Calculated properties

| formula | symmetry | case | experimental value | functional | volume [Å³ per atom] |
|---|---|---|---|---|---|
| In2Al4As3P3 | P3m1 | +0.75% biaxial strain in the (0001) plane | - | r2SCAN | 23.6 |
| rhombohedral DyOF | - | - | - | MACE-MPA-0 (machine-learned potential) | 13.5 |
| ZnS | P3m1 | - | ZnS (16-layer polytype, P63mc): volume 19.78 Å³/atom (diffraction) | HSE06 | 20.0 |
| AlAgPdHf | F-43m | - | - | MACE-MPA-0 (machine-learned potential) | 17.3 |